First-principles data

Within HSE06 hybrid DFT, a sulfur-for-nitrogen substitution (site 2 of 5) in CsSrN₉ (space group C2/c) (substituted fraction x = 1/36) is found to have a lattice constant a of 9.423 Å, a lattice constant b of 10.27 Å, a lattice constant c of 9.253 Å, a mean distance from the doped site to its nearest neighbour of 1.752 Å and a change in volume per atom of 2.807 %. GaAlNSb (space group Cc) was studied in r2SCAN meta-GGA, where its lattice constant a equals 7.501 Å, its lattice constant b equals 7.493 Å and its lattice constant c equals 6.283 Å. Y₃Mn₂Ge₇ (space group P2/m) was studied in DFT (PBEsol), where its lattice constant a equals 4.211 Å, its lattice constant b equals 4.220 Å and its lattice constant c equals 12.53 Å. Within r2SCAN meta-GGA, infinite-layer SrCuO₂ (space group P4/mmm) is found to have a lattice constant a of 3.907 Å and a lattice constant c of 3.447 Å. Experimentally, SrCuO2 (P4/mmm) has a = 3.928, c = 3.433 Å. A titanium-for-scandium substitution (site 2 of 2) in Sc₂InAlN₄ (space group P4mm) (substituted fraction x = 1/8) was studied in r2SCAN meta-GGA, where its lattice constant a equals 3.145 Å, its lattice constant c equals 8.864 Å, its mean distance from the doped site to its 6 nearest neighbours equals 2.222 Å and its change in volume per atom equals -0.925 %. O substituting for P (site 3 of 3) in Al7N4P3 (space group Cm) (1 in 6) was studied in r2SCAN meta-GGA, where its lattice constant a equals 14.67 Å, its lattice constant b equals 3.325 Å, its lattice constant c equals 8.257 Å and its change in volume per atom equals -3.009 %. A lanthanum-for-calcium substitution in Ca₂MgCu₄Si₃ (space group C222) (substituted fraction x = 1/6) was studied in r2SCAN meta-GGA, where its lattice constant a equals 5.816 Å, its lattice constant b equals 5.820 Å, its lattice constant c equals 10.04 Å, its mean distance from the doped site to its 17 nearest neighbours equals 3.235 Å and its change in volume per atom equals 1.012 %. Within r2SCAN meta-GGA, PbSn₂HgTe₄ (space group P2/m) is found to have a lattice constant a of 7.791 Å, a lattice constant b of 4.469 Å and a lattice constant c of 7.818 Å. Zr₅SnSb₂ (space group C2/c) was studied in r2SCAN meta-GGA, where its lattice constant a equals 12.57 Å, its lattice constant b equals 11.21 Å and its lattice constant c equals 5.675 Å. Within r2SCAN meta-GGA, a nickel-for-rhodium substitution (site 2 of 3) in La₂Rh₄GaAs₃ (space group C222) (substituted fraction x = 1/12) is found to have a lattice constant a of 6.106 Å, a lattice constant b of 5.996 Å, a lattice constant c of 10.07 Å, a mean distance from the doped site to its 4 nearest neighbours of 2.416 Å and a change in volume per atom of -0.295 %. Within r2SCAN meta-GGA, MgCrF6 (space group P312) is found to have a lattice constant a of 4.782 Å and a lattice constant c of 4.503 Å. Within r2SCAN meta-GGA, Te substituting for Br in RbBrCl2 (space group P63/mmc) (1 in 8) is found to have a lattice constant a of 5.327 Å, a lattice constant c of 14.69 Å, a mean distance from the doped site to its 2 nearest neighbours of 2.579 Å and a change in volume per atom of 0.244 %. Within r2SCAN meta-GGA, NaAcFeH₆ (space group P3m1) is found to have a lattice constant a of 4.932 Å and a lattice constant c of 4.458 Å. Within r2SCAN meta-GGA, GaAlAs2 (space group P1) is found to have a lattice constant a of 4.014 Å, a lattice constant b of 6.945 Å and a lattice constant c of 10.61 Å. Within r2SCAN meta-GGA, Cs₂CuMnCl₆ (space group I4/mmm) is found to have a lattice constant a of 7.211 Å and a lattice constant c of 9.935 Å. Within r2SCAN meta-GGA, an arsenic-for-germanium substitution (next to 1 Ge and 3 Si) in SiGe (space group P2₁/m) (25% As-doped) is found to have a lattice constant a of 5.487 Å, a lattice constant b of 3.945 Å, a lattice constant c of 7.927 Å, a mean distance from the doped site to its 4 nearest neighbours of 2.456 Å and a change in volume per atom of 0.504 %. Within r2SCAN meta-GGA, a tin-for-indium substitution in In₂AlBSb₄ (space group Pmm2) (substituted fraction x = 1/8) is found to have a lattice constant a of 4.354 Å, a lattice constant b of 8.621 Å, a lattice constant c of 6.198 Å, a mean distance from the doped site to its 4 nearest neighbours of 2.823 Å and a change in volume per atom of 0.365 %. MoP (space group P3m1) was studied in r2SCAN meta-GGA, where its lattice constant a equals 3.235 Å and its lattice constant c equals 3.182 Å. Within DFT (PBEsol), a sulfur-for-selenium substitution (6-fold site) in Nb₆SnSe₈ (space group P3̄) (substituted fraction x = 1/16) is found to have a lattice constant a of 9.869 Å, a lattice constant c of 3.441 Å, a mean distance from the doped site to its 6 nearest neighbours of 2.581 Å and a change in volume per atom of -1.038 %. Within DFT (PBEsol), PdFe2CoNi (space group P4mm) is found to have a lattice constant a of 2.745 Å, a lattice constant c of 15.62 Å, a density of 9.472 g/cm³, a mean distance to the nearest neighbour of 2.453 Å and a mean distance from Fe to its 8 nearest neighbours of 2.446 Å. Within r2SCAN meta-GGA, Rb₂Cd₂OSe₂ (space group C2/m) is found to have a lattice constant a of 13.21 Å, a lattice constant b of 4.299 Å and a lattice constant c of 7.855 Å. An indium-for-germanium substitution in La₂GeMoO₈ (space group I4̄) (substituted fraction x = 1/5) was studied in r2SCAN meta-GGA, where its lattice constant a equals 5.312 Å, its lattice constant c equals 11.75 Å, its mean distance from the doped site to its 4 nearest neighbours equals 2.084 Å and its change in volume per atom equals 1.168 %. Within DFT (PBEsol), a sodium-for-copper substitution in CuAl₂O₄ spinel (substituted fraction x = 1/4) is found to have a lattice constant a of 8.128 Å, a mean distance from the doped site to its 4 nearest neighbours of 2.064 Å and a change in volume per atom of 1.794 %. Mn substituting for Ta in Ba4Ta2O9 (space group P63/m) (1 in 4) was studied in r2SCAN meta-GGA, where its lattice constant a equals 6.030 Å, its lattice constant c equals 16.43 Å, its mean distance from the doped site to its 3 nearest neighbours equals 1.743 Å and its change in volume per atom equals -2.731 %.